Cs5AuI4 [I4/mmm] was studied in hybrid DFT (HSE06), where its calculated band gap equals 3.39 eV. L11-ordered AuCu was studied in WC, where its resistivity–mean free path product in the basal plane equals 7.819 10⁻¹⁶ Ω m² and its ρλ along the c-axis equals 8.449 10⁻¹⁶ Ω m². Within DFT (r2SCAN), ordered Mo0.5W0.5O3 [#85] is found to have a calculated minimum direct band gap of 1.206 eV. In the lab, unstrained NiSi (Pnma) shows a band gap of 0 eV (a metal, no gap). B20 nickel monosilicide (ε_[111] = +1.2%, uniaxial) was studied in TASK, where its calculated band gap equals 0.00 eV. Within hybrid DFT (HSE06), ordered Na0.5Li1.5O [#115] is found to have an electron band mass of 0.56 m_e. When MnGeN2 (Pna21) is measured, the band gap is 2.5 eV (powder, diffuse reflectance). MnGeN2 [P63/mmc] was studied in DFT-PBEsol, where its calculated band gap equals 0.00 eV. Within SevenNet-l3i5 (machine-learned potential), O3 Sn2 Zn1 [#11] is found to have a volume of 19.1 Å3/atom. Within MACE-MPA-0 (machine-learned potential), ordered ZnS0.6Se0.2Te0.2 [#160] is found to have a Hill shear modulus of 24.66 GPa, an aggregate Young's modulus Y (VRH) of 64.63 GPa, an elastic stiffness constant C11 of 94.14 GPa, an elastic stiffness constant C12 of 38.26 GPa, an elastic stiffness constant C13 of 33.51 GPa and an elastic stiffness constant C33 of 113.0 GPa. Mn2AlSi [P4/mmm] was studied in optPBE-vdW (remark: without LO-TO splitting), where its highest optical phonon frequency at Γ equals 335 cm-1. In experiments on unstrained Ir1 Lu1 (Pm-3m), the volume is 18.46 Å³/atom (diffraction). Within DFT (r2SCAN), Ir1 Lu1 [#194] (ε_[0001] = -1.2%, uniaxial) is found to have a volume of 21.5 Å3/atom. In the lab, AlN (P63mc) shows a static permittivity of 8.5 (wurtzite, approximate). Within DFT (r2SCAN), wurtzite aluminum nitride [#186] is found to have an ε(0) of 8.2. Within DFT (r2SCAN), Cd3HgS3Se [R3m] is found to have a min. optical phonon freq. at Γ (imag. as negative) of 31.26 cm-1, an isotropic average of the lattice thermal conductivity tensor at 300 K of 2.445 W/m-K, a phonon thermal conductivity perpendicular to the c-axis at 300 K of 2.336 W/m-K, a lattice thermal conductivity parallel to c (300 K) of 2.664 W/m-K and a directionally averaged lattice thermal conductivity at 300 K without isotope scattering of 2.472 W/m-K. Cd1 Mg4 O6 Zn1 [#12] was studied in r2SCAN+D3(BJ), where its ε(0) equals 14.6. Bi1 Sb1 Se2 Te1 [#11] (at 3 GPa) was studied in r2SCAN+D3(BJ), where its volume equals 27.9 Å3/atom. Ag1 P1 Sr1 [#194] was studied in PBE0, where its calculated minimum direct band gap equals 1.499 eV. Within DFT (r2SCAN), Cd1 P1 Pt5 [#123] is found to have a volume of 15.7 Å3/atom.